{"compound": "C6 N6 Te3", "space_group": "P2_1/m", "method": "HSE06+D3(BJ)", "direction-averaged hole mass m_h (harmonic mean) [m_0]": 0.626}
{"compound": "beta-tungsten monoboride", "space_group": "Cmcm", "method": "HISS+SOC", "DOS within ~0.2 eV of E_F [states/eV per atom]": 0.314, "Fermi-surface average of v_F [10⁵ m/s]": 7.748}
{"compound": "Hg2 Mg1 S3", "space_group": "Cm", "system": "Cm-ordered", "method": "PBEsol", "average volume per atom [A^3/atom]": 24.5}
{"compound": "La1 Mg2 Ni9", "space_group": "R-3m", "method": "LAK", "remark": "doubtful", "spin polarisation in the vicinity of the Fermi level [%]": -59.12, "max. atomic spin moment m_s [μB]": 0.542}
{"compound": "delafossite LaCuO2", "space_group": "R-3m", "system": "+1.5% equibiaxial strain in (11-20)", "method": "HSE06", "calculated E_g [eV]": 3.85}
{"compound": "Al3 In2 N7 Sc2", "space_group": "Cm", "system": "uniaxially strained by -1.6% along [010]", "method": "PBEsol", "electron band mass [m_0]": 0.86}
{"compound": "L12 TiCo3", "system": "uniaxially strained by -0.75% along [111]", "method": "TASK", "remark": "doubtful", "DOS within ~0.2 eV of E_F [states/eV per atom]": 0.776, "Fermi-surface average of v_F [10⁵ m/s]": 2.987, "spin polarisation in the vicinity of the Fermi level [%]": -91.18, "max. atomic spin moment m_s [μB]": 1.262}
{"compound": "Nb1 Se4 Sn1", "system": "ultrathin sheet, biaxial in-plane strain ε = +2%", "method": "WC", "DOS within ~0.2 eV of E_F [states/eV per atom]": 0.517}
{"compound": "F1 Na3 Te1", "space_group": "Pm-3m", "system": "+0.5% equibiaxial strain in (001)", "method": "HSE06", "crystal density [g/cm3]": 3.443, "mean nearest-neighbor separation [Å]": 2.543, "d_min(Na–first shell) [Å]": 2.339, "longest Na–X distance (X = first-shell neighbor) [Å]": 2.357, "strain perpendicular to the (001) plane [%]": -0.275}
{"compound": "Nb4W2PtCu", "space_group": "R-3m", "method": "HSE06", "calculated E_g [eV]": 0.00}
{"compound": "Ru1 Ti2", "space_group": "P-3m1", "method": "MACE-MPA-0 (machine-learned potential)", "formation energy from the elements [eV/atom]": -0.48}
{"compound": "Cr2 Hf1 N1", "space_group": "Cmmm", "method": "LDA", "DOS within ~0.4 eV of E_F [states/eV per atom]": 0.966}
{"compound": "C16H4Cl4N4", "space_group": "P-1", "system": "+1% equibiaxial strain in (010)", "method": "PET-OMAD-S+D3(BJ) (machine-learned potential)", "remark": "doubtful: it relaxed to a cell whose proportions differ from the given one's by over 8%", "ΔE vs. the undeformed cell [meV per atom]": 0.104, "average in-plane stress (tensile positive) [GPa]": 0.091}
{"compound": "Co1 Pd5", "space_group": "P-62m", "system": "all spins aligned parallel", "method": "LDA", "DOS within ~0.4 eV of E_F [states/eV per atom]": 1.407, "spin polarisation in the vicinity of the Fermi level [%]": -49.83, "max. atomic spin moment m_s [μB]": 2.208}
{"compound": "galena (PbS)", "space_group": "Fm-3m", "system": "+0.5% biaxial strain in the (110) plane", "method": "GW (G0W0@PBE)", "calculated E_g [eV]": 0.74, "experiment": "unstrained PbS (Fm-3m): band gap = 0.41 eV (powder, diffuse reflectance)"}
{"compound": "S1 Se5 Sn1 Zr2", "space_group": "Cm", "system": "+1.6% equibiaxial strain in (001), other strain components zero", "method": "BEEF-vdW", "calculated E_g [eV]": 0.33}
{"compound": "Co1 Ru3 Ti3 W1", "space_group": "P4mm", "method": "PBEsol+DMFT", "largest persistent d-electron local moment in the paramagnet [μB]": 1.060, "instantaneous d-shell moment (maximum over sites) [μB]": 1.664}
{"compound": "Ir1 K1 O2", "space_group": "P-3m1", "method": "r²SCAN", "average volume per atom [A^3/atom]": 13.4}
{"compound": "B19 VPt", "space_group": "Pmma", "method": "PBEsol", "polycrystalline shear wave velocity [km s⁻¹]": 2.959, "Debye temperature derived from elastic moduli [K]": 410.0}
{"compound": "Pd3 Si5 Zr1", "space_group": "Imm2", "method": "PBEsol", "formation energy from the elements [eV/atom]": -0.37}
{"compound": "hcp elemental tantalum", "method": "r²SCAN", "remark": "doubtful", "lowest optical phonon frequency at Γ (imaginary shown as negative) [cm⁻¹]": -74.73}
{"compound": "Hf2 S4 Se2 V1", "space_group": "P3m1", "system": "in the unit cell of Mo2VS4Se2", "method": "rev-vdW-DF2", "DOS within ~0.2 eV of E_F [states/eV per atom]": 0.290, "spin polarisation in the vicinity of the Fermi level [%]": 15.12, "max. atomic spin moment m_s [μB]": 0.712}
{"compound": "Hf4 Mg1 N5", "space_group": "Immm", "method": "r2SCAN+SOC", "DOS within ~0.2 eV of E_F [states/eV per atom]": 0.209}
{"compound": "Ga2 O11 Si4", "space_group": "P-1", "method": "rev-vdW-DF2", "electron band mass [m_0]": 0.49}
{"compound": "Al1 Sr2 Zn3", "space_group": "P-6m2", "system": "-2% equibiaxial strain in (11-20)", "method": "WC", "DOS within ~0.2 eV of E_F [states/eV per atom]": 0.648}
{"compound": "Mg4SnSiO8", "space_group": "P3m1", "system": "+2% uniaxial strain along [1-100]", "method": "rigid-ion Morse (force field)", "ΔE vs. the undeformed cell [meV per atom]": -1.110, "uniaxial normal stress (compression negative) [GPa]": -1.582}
{"compound": "Cr4 Se8 Ti1", "space_group": "P-3m1", "method": "mBEEF", "remark": "doubtful: it includes the strain energy of another functional's geometry", "formation energy from the elements [eV/atom]": -0.74}
{"compound": "Nb3Mn2Pd", "space_group": "P4/mmm", "method": "PBEsol", "formation energy from the elements [eV/atom]": -0.17}
{"compound": "Ag1 Pd1 Tl1 Zn1", "space_group": "F-43m", "method": "mBEEF", "DOS within ~0.2 eV of E_F [states/eV per atom]": 0.342, "Fermi-surface average of v_F [10⁵ m/s]": 9.926}
{"compound": "C10H16N2O3S4", "space_group": "C2/c", "method": "SCAN+rVV10", "average volume per atom [A^3/atom]": 9.9, "experiment": "volume = 11.05 Å³/atom (300 K, diffraction)"}
{"compound": "C2 Li2 N2 S1 Se1", "space_group": "P1", "system": "P1 ordering, 56% unlike pairs", "method": "HSE06", "formation energy from the elements [eV/atom]": -0.34}
{"compound": "Br2 Cl4 Rb2 Te1", "space_group": "I4/mmm", "system": "uniaxially strained by -0.8% along [110]", "method": "HSE06", "unit-cell edge length a [Å]": 7.494, "lattice constant c [Å]": 10.71, "crystal density [g/cm3]": 3.315, "mean nearest-neighbor separation [Å]": 2.839, "d_min(Te–first shell) [Å]": 2.531, "longest Te–X distance (X = first-shell neighbor) [Å]": 2.698}